r²SCAN predicts that orthorhombic intermetallic Rh6CuGa5 (No. 65) has a volume of 13.3 Å³/atom. HSEsol predicts that tetragonal Al32Sb16AsP15 (No. 82) has a volume of 24.2 Å³/atom. r2SCAN+rVV10 gives triclinic ruthenium rhenium oxide Ru11ReO48 (No. 1) a volume of 14.4 Å³/atom. GGA-PBEsol gives monoclinic calcium silver mercury telluride Ca7Ag16HgTe16 (No. 5) a volume of 26.1 Å³/atom. r2SCANh gives triclinic Zn16Si8O31Te (No. 1) a volume of 11.7 Å³/atom. r²SCAN predicts that tetragonal intermetallic LaAuBi2 (No. 129) has a volume of 28.2 Å³/atom. r2SCAN+rVV10 gives chalcopyrite CuGaTe2 a volume of 26.9 Å³/atom. r²SCAN gives monoclinic hafnium zirconium nitride Hf2Zr3N4 (No. 12) a volume of 13.2 Å³/atom. r²SCAN gives cubic intermetallic La3Al (No. 221) a volume of 31.0 Å³/atom. HSE gives kesterite-type Cu2MgSnSe4 a volume of 24.3 Å³/atom. r2SCAN+rVV10 predicts that In2AsTe (P4/mmm) has a volume of 26.0 Å³/atom. HSE gives orthorhombic ordered Mg0.75Zn0.25Se (No. 31) a volume of 25.6 Å³/atom. r²SCAN predicts that monoclinic intermetallic Li2Mg6Al (No. 12) has a volume of 20.4 Å³/atom. r2SCANh gives cubic thallium niobium telluride Tl3NbTe4 (No. 217) a volume of 36.8 Å³/atom. r²SCAN predicts that cubic intermetallic V2MnCo3Ga2 (No. 224) has a volume of 11.9 Å³/atom. r2SCAN+rVV10 predicts that orthorhombic MgB2C2 (No. 58) has a volume of 9.1 Å³/atom. r2SCAN+rVV10 gives monoclinic calcium dysprosium ruthenium oxide Ca2DyRuO6 (No. 12) a volume of 12.8 Å³/atom. When Ti2N (I41/amd) is measured, the volume is 12.58 Å³/atom (diffraction). r2SCAN+rVV10 gives trigonal titanium nitride Ti2N (No. 164) (spin polarization neglected) a volume of 12.3 Å³/atom. r2SCAN+rVV10 predicts that orthorhombic zinc beryllium oxide Zn2BeO3 (No. 44) has a volume of 9.9 Å³/atom. HSE predicts that tetragonal ordered Sn0.25Ge0.5Si0.25 (No. 122) has a volume of 24.7 Å³/atom. r2SCAN+rVV10 predicts that monoclinic molybdenum manganese phosphide MoMn2P12 (No. 15) has a volume of 14.4 Å³/atom. r²SCAN predicts that cubic intermetallic Dy4TcGa12 (No. 229) has a volume of 18.5 Å³/atom. r²SCAN predicts that cubic intermetallic Pr12Ni6Ga (No. 204) has a volume of 26.8 Å³/atom. r2SCAN+rVV10 predicts that tetragonal ordered CuIn0.5Ga0.5Te2 (No. 82) has a volume of 28.3 Å³/atom. HSE predicts that monoclinic RbKCO3 (No. 15) has a volume of 17.0 Å³/atom. HSE06+D3 gives Au2GeTe2S (Cmc21) a volume of 25.7 Å³/atom. HSE06+D3 gives rhombohedral MoTe7S16 (No. 166) a volume of 22.8 Å³/atom. r2SCAN+rVV10 gives monoclinic SrSb2O4 (No. 12) a volume of 18.0 Å³/atom. r2SCAN+rVV10 predicts that La2Mg2Sb3 (C2/m) has a volume of 29.6 Å³/atom. r2SCAN+rVV10 predicts that Ca2Pd2In (C2/c) has a volume of 22.6 Å³/atom. r2SCAN+rVV10 predicts that trigonal Zr8O2N (No. 164) has a volume of 18.4 Å³/atom. In experiments on SnC6P2H18Cl4 (P21/c), the volume is 11.98 Å³/atom (188 K, diffraction). r²SCAN predicts that monoclinic SnC6P2H18Cl4 (No. 14) has a volume of 12.5 Å³/atom.